Calculated properties

Q: What does r2SCAN+rVV10 give for TeO$_3$ [Cmcm]?
A: The volume is 12.7 Å³ per atom.
Experiment gives TeO3 (R-3c) a volume of 11.27 Å³/atom (diffraction).

Task: estimate the r2SCAN+rVV10 result for Ba2H2O [Pnma].
Answer: volume 20.8 Å³ per atom

Q: What does r2SCAN+rVV10 give for RhAsO$_4$ [I4$_1$md]?
A: The volume is 9.9 Å³ per atom.

Q: What does r2SCAN+rVV10 give for Sc$_2$ICl$_2$ [C2/m]?
A: The volume is 25.7 Å³ per atom.

Q: What does r2SCAN+rVV10 give for RbIn4I5 [P4/mmm]?
A: The volume is 37.3 Å³ per atom.

Q: What does r2SCAN meta-GGA give for NiAuC$_3$N$_3$ [P2$_1$/m]?
A: The volume is 15.6 Å³ per atom.

Q: What does r2SCAN+U give for Co$_2$BaO$_3$ [Imm2]?
A: The volume is 13.3 Å³ per atom.

Task: estimate the r2SCAN meta-GGA result for SrC6 [R-3m].
Answer: volume 11.4 Å³ per atom

Q: What does r2SCAN meta-GGA give for D03 Mg$_3$Y [Fm$\bar{3}$m]?
A: The volume is 24.3 Å³ per atom.

Q: What does r2SCAN meta-GGA give for Ga$_4$CeCa [P6/mmm]?
A: The volume is 22.9 Å³ per atom.

Q: What does DFT (PBE) give for ScNbGa [P4/nmm]?
A: The volume is 19.5 Å³ per atom.

Task: estimate the r2SCAN meta-GGA result for SnCuNiLi [F$\bar{4}$3m].
Answer: volume 13.8 Å³ per atom

Task: estimate the r2SCAN meta-GGA result for Be$_2$CaN$_2$ [P4/mbm].
Answer: volume 10.8 Å³ per atom
In experiments on Be2CaN2 (I4/mcm), the volume is 10.64 Å³/atom (diffraction).

Task: estimate the r2SCAN meta-GGA result for KIF$_7$H [Amm2].
Answer: volume 14.7 Å³ per atom

Q: What does r2SCAN meta-GGA give for Rh$_3$LaGe$_2$ [P6/mmm]?
A: The volume is 17.5 Å³ per atom.

Task: estimate the r2SCAN+rVV10 result for K2Ag2GeSe4 [Fddd].
Answer: volume 27.2 Å³ per atom